Computed values

With rVV10, we obtain for Pb3Sn3Se2S4 (P1) a mean atomic volume of 28 A^3/atom.

Calculations on NbRh (Cmmm) with DFT-PBEsol yield a mean atomic volume of 15 A^3/atom. Measurements on NbRh (P4/mmm) find a volume of 15.38 Å³/atom (diffraction).

With revTPSS, we obtain for trigonal ordered ZrS1.5Te0.5 (P3m1) a density of electronic states g(E) within roughly 0.2 eV on either side of the Fermi level of 0.242 states/eV per atom.

Calculations on Au4In7Sb (P-43m) with PET-OMAD-S (machine-learned potential) yield a Voigt–Reuss–Hill shear modulus of 13.01 GPa, a Hill-averaged Young's modulus of 36.76 GPa, a C11 of 88.32 GPa, a C12 of 61.11 GPa, a C44 of 12.63 GPa and a Poisson's ratio from the Hill-averaged bulk and shear moduli of 0.413.

Calculations on tetragonal CuMgO2 (P4/mmm) with DFT-r2SCAN yield a mass density of 4.990 g/cm3, a mean nearest-neighbour distance of 1.990 Å, a lattice parameter along the a axis of 3.739 Å, a unit-cell edge length c of 2.853 Å and a ⟨d⟩ from the Mg site to its 8 NNs of 2.352 Å.

Calculations on monoclinic ordered Cd0.25Zn0.75Se0.5Te0.5 (Cm) (biaxial ε_∥ = +1.2%, (001) plane) with PET-MAD-S 1.6+D3(BJ) (machine-learned potential) (remark: without LO-TO splitting) yield a top zone-centre optical mode of 208 1/cm.

Calculations on tetragonal AgLaOSe (P4/nmm) (uniaxially strained by +1% along [001]) with vdW-DF2 yield a strain energy of 0.354 meV/atom and a longitudinal stress in uniaxial tension (+) or compression (−) of 0.540 GPa.

With LDA+U, we obtain for rhombohedral FeLiF6 (R-3) (remark: doubtful: it relaxed to a cell whose proportions differ from the given one's by over 8%) a lowest q = 0 optical phonon frequency ν_opt (minus sign if imaginary) of 152.5 1/cm.

With B1WC, we obtain for orthorhombic Fe3Ru3TiHf2Si3 (Imm2) a calculated E_g^dir of 1.404 eV.

With DFT (LDA), we obtain for hexagonal Ba3Si5 (P-62m) a ΔE_f of -0.5 eV/atom.

Calculations on ScGaAl2N4 (Pm) (-1.5% biaxial strain in the (100) plane) with HSE06+BSE yield a RI at 589 nm (incl. excitons) of 2.423.

Calculations on monoclinic ZnCdMgTe2Se (C2) with DFT-r2SCAN yield a mean atomic volume of 30 A^3/atom.

Calculations on trigonal BiSrKBr6 (P312) with DFT-HSE06 (remark: without LO-TO splitting) yield a top zone-centre optical mode of 154 1/cm.

Calculations on HfSn2S6 (P-3m1) with HSE06+D3(BJ) yield a calculated bandgap energy of 1.8 eV.

Calculations on trigonal ordered Ga0.25In0.75As (P-3m1) (+3% [1-100]/[0001] shear strain) with DFT-r2SCAN yield a lowest q = 0 optical phonon frequency ν_opt (minus sign if imaginary) of 35.52 1/cm.

With DFT-PBEsol, we obtain for Ca2PdNiZn (Imm2) (+3% biaxial strain in the (001) plane) a lowest q = 0 optical phonon frequency ν_opt (minus sign if imaginary) of 96.98 1/cm.

Calculations on orthorhombic VTi2Si3 (Amm2) (biaxial ε_∥ = +0.8%, (100) plane) with PET-OMat-S (machine-learned potential) yield a lowest q = 0 optical phonon frequency ν_opt (minus sign if imaginary) of 145.3 1/cm.

Calculations on trigonal Pt3SeS3Te2 (P3m1) (biaxial ε_∥ = +2.4%, (0001) plane) with r2SCAN+D3(BJ) yield a (0001) out-of-plane strain of -4.303 %.

With DFT-PBEsol, we obtain for Fr2LiScBr2Cl4 (I4/mmm) a ΔE_f of -2.0 eV/atom.

Calculations on orthorhombic TiHf3CN3 (Pmmm) with DFT-PBEsol yield an incompressibility of 272 GPa.

With PBEsol+DMFT, we obtain for monoclinic WNbGe2Si2 (C2/m) a maximum dynamically screened moment of a d shell in the paramagnetic state of 0.081 μB, a max. instantaneous d moment of 1.711 μB and a m*/m_band of 1.035.

With r2SCAN+SOC, we obtain for Be2Zn2TeSe3 (Pm) (+2% biaxial strain in the (100) plane, other dimensions held) a calculated E_g^dir of 1.775 eV.

With r2SCAN+D3(BJ), we obtain for rhombohedral YBiO3 (R-3) a lowest q = 0 optical phonon frequency ν_opt (minus sign if imaginary) of 110.3 1/cm.

Calculations on trigonal Al2ScSi2 (P-3m1) with DFT-PBEsol yield a ΔE_f of -0.3 eV/atom.

With DFT-PBEsol, we obtain for trigonal Zr2Hf2CN3 (P3m1) a lowest q = 0 optical phonon frequency ν_opt (minus sign if imaginary) of 93.01 1/cm, a ρ_ph(300 K) in the ab plane of 29.03 μΩ-cm, a phonon-induced electrical resistivity in the c direction at 300 K of 11.30 μΩ-cm, an electron-phonon coupling parameter of 0.395 and a mean free path of electrons at 300 K of 8.129 nm.

Calculations on tetragonal Al2CuNiIr2Ti2 (P-4m2) with DFT-PBEsol (remark: without LO-TO splitting) yield a top zone-centre optical mode of 353 1/cm.

With DFT-HSE06, we obtain for tetragonal In3Co2Ni (P4/mmm) a calculated bandgap energy of 0.0 eV.

Calculations on hexagonal Al3AgY3Si2 (P-62m) with DFT-PBEsol yield a Voigt–Reuss–Hill shear modulus of 57.16 GPa, a Hill-averaged Young's modulus of 142.2 GPa, a C11 of 146.4 GPa, a C12 of 62.95 GPa, a C13 of 60.91 GPa and a C33 of 171.4 GPa.

With r2SCANh, we obtain for LiO2 (P21/c) a calculated bandgap energy of 1.6 eV.

Calculations on ZnIn3AsS4 (P1) with PET-OMAD-S (machine-learned potential) yield a lowest q = 0 optical phonon frequency ν_opt (minus sign if imaginary) of 65.61 1/cm.

With DFT-r2SCAN, we obtain for monoclinic InKCs2BrCl3 (Pm) a mass density of 3.283 g/cm3, a mean nearest-neighbour distance of 3.248 Å, a lattice parameter along the a axis of 8.249 Å, a lattice parameter b of 4.751 Å, a unit-cell edge length c of 8.285 Å and an interaxial angle β in the conventional cell of 109.3 deg.

Calculations on Ruddlesden-Popper ZrBa2O4 with DFT-HSE06 yield a calculated bandgap energy of 4.6 eV.